DFT-r2SCAN gives YLuAl2O6 (P-3m1) (remark: without LO-TO splitting) a maximum zone-center phonon frequency (no LO-TO splitting) of 866 cm^-1.
DFT (LDA) gives Ga2PAs (P3m1) (on the lattice of In2PAs) (remark: doubtful) an elastic stiffness constant C$_{44}$ of 31.20 GPa, a VRH Poisson's ratio of -0.006, a longitudinal sound velocity v$_{l}$ (polycrystalline) of 4.176 km s⁻¹, a transverse elastic wave velocity in the polycrystal of 2.962 km s⁻¹ and a Θ$_{D}$ (elastic) of 321.7 K.
Experiment gives YAlO3 (Pnma) a longitudinal speed of sound of 8.13 km/s (at room temperature, from the elastic moduli and density). Experiment gives YAlO3 (perovskite structure, Pnma) a transverse speed of sound of 4.57 km/s (polycrystal). DFT-PBE gives yttrium orthoaluminate (YAlO$_{3}$) (R32) an elastic stiffness constant C$_{33}$ of 225.0 GPa, an elastic stiffness constant C$_{44}$ of 68.75 GPa, a VRH Poisson's ratio of 0.312, a longitudinal sound velocity v$_{l}$ (polycrystalline) of 7.586 km s⁻¹, a transverse elastic wave velocity in the polycrystal of 3.963 km s⁻¹ and a Θ$_{D}$ (elastic) of 582.4 K.
PBE+D3(BJ) gives BiSbSeTe$_{2}$ (P2$_{1}$/m) a cell volume per atom of 31 Å³/atom.
DFT-PBE predicts that MgZn$_{3}$O$_{4}$ (Cm) (under uniaxial strain of +1% in the [001] direction) has a cell volume per atom of 12 Å³/atom.
DFT-PBE gives iron phosphate (FePO$_{4}$) (Cmcm) (remark: doubtful: the average over energy may be far from the value at the Fermi level itself, and can even change the other way) a near-Fermi-level density of states (DOS, window half-width ≈ 0.4 eV) of 0.225 states/eV per atom and a spin polarization around the Fermi energy of -16.05 %.
DFT-PBE predicts that monoclinic Ge3 S1 Se1 Te1 (Cm) (ε_[001] = +1.6%, uniaxial) has a longest S–neighbour distance in the first coordination sphere of 2.551 Å and a mean ε$_{trans}$ of -0.315 %.
DFT (LDA) predicts that WMo$_{3}$Te$_{8}$ (P$\bar{6}$m2) has an effective mass of electrons of 0.54 m_0.
MS2 gives Li$_{2}$YTe$_{2}$F (Cmmm) a calculated electronic band gap of 0.7 eV.
Stillinger-Weber (force field) predicts that CdZnTe2 (P3m1) (remark: without LO-TO splitting) has a maximum zone-center phonon frequency (no LO-TO splitting) of 265 cm^-1.
rev-vdW-DF2 gives 1T-titanium diselenide (+2% biaxial strain in (0001), no Poisson relaxation) (remark: doubtful: the average over energy may be far from the value at the Fermi level itself, and can even change the other way) a near-Fermi-level density of states (DOS, window half-width ≈ 0.2 eV) of 0.341 states/eV per atom.
DFT-HSE06 predicts that WMoO$_{4}$ (P$\bar{6}$m2) (under uniaxial strain of +0.5% in the [1$\bar{1}$00] direction) has a calculated electronic band gap of 0.9 eV.